Computed values

We ran HSE06 on L12 Pt3Ga and found that its volume is 14.8 A^3/atom. Experiment gives Pt3Ga (P4/mbm) a volume of 14.76 Å³/atom (diffraction).

When orthorhombic Sc9Ni2Pd (Immm) is calculated with HSE12s, the volume is 20.9 A^3/atom.

When LaInC (P4/nmm) is calculated with r2SCAN+rVV10, the volume is 24.0 A^3/atom.

When rhombohedral HfZrRh2P2 (R3m) is calculated with PBEsol, the volume is 17.2 A^3/atom.

When orthorhombic ordered Mg0.75Cd0.25S (Cmmm) is calculated with PBEsol+D3, the volume is 17.7 A^3/atom.

When tetragonal RuPdNi2Si2 (P4mm) is calculated with PBEsol, the volume is 12.1 A^3/atom.

When Li2Cu2TiS4 (I-42m) is calculated with HSE06, the volume is 19.0 A^3/atom.

We ran Stillinger-Weber (force field) on rhombohedral HgZn3Se2Te2 (R3m) and found that its volume is 26.6 A^3/atom.

When tetragonal LaTaO4 (lanthanum tantalate) (I41/a) is calculated with HSE06, the volume is 14.1 A^3/atom. In experiments on LaTaO4 (Cmc21), the volume is 13.61 Å³/atom (diffraction).

When LaCr2Si2C (P4/mmm) is calculated with r²SCAN, the volume is 14.5 A^3/atom.

We ran SevenNet-0 (machine-learned potential) on rhombohedral LaRhF6 (R-3) and found that its volume is 16.9 A^3/atom.

We ran SOGGA on AgCuCdGeS4 (I-4) and found that its volume is 20.5 A^3/atom.

When tetragonal Sc3RhZn2 (P4/mmm) is calculated with HSE06, the volume is 18.1 A^3/atom.

When rhombohedral ordered Sn0.6Si0.3Ge0.1 (R3m) is calculated with r²SCAN, the volume is 29.1 A^3/atom.

We ran HSE06+D3(BJ) on trigonal HfSSe (P3m1) ((0001) biaxial strain, ε = +1%) and found that its volume is 22.8 A^3/atom.

We ran HSE06 on orthorhombic Sr2CoO3 (Immm) and found that its volume is 14.3 A^3/atom.

We ran MACE-MPA-0+D3(BJ) (machine-learned potential) on monoclinic In2Ga4TeS3Se2 (Cm) and found that its volume is 25.8 A^3/atom.

We ran PBEsol on tetragonal CsRbK4Te2H2 (I4/mmm) ([110] axis strained uniaxially by -4.5%) and found that its volume is 31.5 A^3/atom.

We ran PET-OMAD-S (machine-learned potential) on γ-magnesium orthogermanate ([001] axis strained uniaxially by +2.4%) and found that its volume is 10.2 A^3/atom. Experimentally, unstrained Mg2GeO4 (Fd-3m) has a volume of 10.01 Å³/atom (diffraction).

When trigonal Mg2In2Se5 (P-3m1) is calculated with LDA, the volume is 25.0 A^3/atom.

We ran r²SCAN on TaNbBi2 (Pmm2) and found that its volume is 22.9 A^3/atom.

When AlGaTe2 (Cm) is calculated with r2SCAN+D3(BJ), the volume is 31.0 A^3/atom.

We ran HSE06 on Sn2Ge3S2Se3 (R3m) and found that its volume is 24.1 A^3/atom.

We ran PBEsol on BaP (Immm) and found that its volume is 33.7 A^3/atom.